DFT results

| compound | space group | case | lab value | functional | remark | result |
|---|---|---|---|---|---|---|
| HfTiTe4 | P2/m | - | - | r2SCAN-L | doubtful: it includes the strain energy of another functional's geometry | formation energy -0.86 eV/atom |
| Fe<sub>3</sub>AlSi<sub>2</sub> | P4/mmm, no. 123 | - | - | PET-OMat-S (machine-learned potential) | - | shear modulus (Hill average) 123.8 GPa; Young's modulus (Hill average) 310.6 GPa; elastic constant C11 380.0 GPa; elastic constant C12 130.9 GPa; elastic constant C13 127.0 GPa; elastic constant C33 368.9 GPa |
| GaSe | - | 2D form, 2L, θ = 180°, Se aligned over a deeper Se atom | - | r2SCAN+D3(BJ) | - | calculated band gap 1.88 eV |
| L12 Ag<sub>3</sub>In | - | - | volume 17.79 Å³/atom (diffraction) | MACE-MPA-0 (machine-learned potential) | - | volume 19.0 Å³/atom |
| Ti2AgAu | Pmm2 | 1 + 1 superlattice | - | HISS | - | magnetic moment 0.80 μB/atom |
| RhPt2Al2 | Cmmm | - | - | PET-OMat-S (machine-learned potential) | - | shear modulus (Hill average) 46.46 GPa; Young's modulus (Hill average) 128.2 GPa; Poisson's ratio (Hill average) 0.380; longitudinal speed of sound in a polycrystal 4.420 km/s; transverse speed of sound in a polycrystal 1.946 km/s; elastic Debye temperature 266.3 K |
| Hf<sub>4</sub>GaSn | P4/mcc, no. 124 | 1:1 superlattice | - | MS-B86bl | - | reflectance at 589 nm 44.43 %; refractive index at 589 nm 3.586; extinction coefficient at 589 nm 2.187; extinction coefficient at 193 nm 2.781 |
| Ba<sub>2</sub>ZrTiO<sub>6</sub> | Cmcm, no. 63 | 2:2 superlattice | - | DFT (PBEsol) | - | volume 13.5 Å³/atom |
| Sc3ZnN | Pm-3m | - | - | r2SCAN meta-GGA | - | lattice constant a 4.387 Å; density 4.214 g/cm³; mean distance to the nearest neighbour 2.375 Å; mean distance from Sc to its 2 nearest neighbours 2.193 Å |
| BiNbO<sub>4</sub> | Cmc2<sub>1</sub>, no. 36 | - | - | WC | - | electron effective mass 0.68 m_e |
| RbKCu<sub>2</sub>C<sub>4</sub> | P-4m2, no. 115 | 1:1 superlattice | - | DFT-LDA | doubtful: it relaxed to a cell whose proportions differ from the given one's by over 8% | static dielectric constant 7.3 |
| Zr<sub>3</sub>SiC | Cmcm, no. 63 | - | - | r2SCAN meta-GGA | - | lattice constant a 3.494 Å; lattice constant b 11.21 Å; lattice constant c 8.821 Å; density 6.035 g/cm³; mean distance to the nearest neighbour 2.403 Å; mean distance from C to its 6 nearest neighbours 2.317 Å |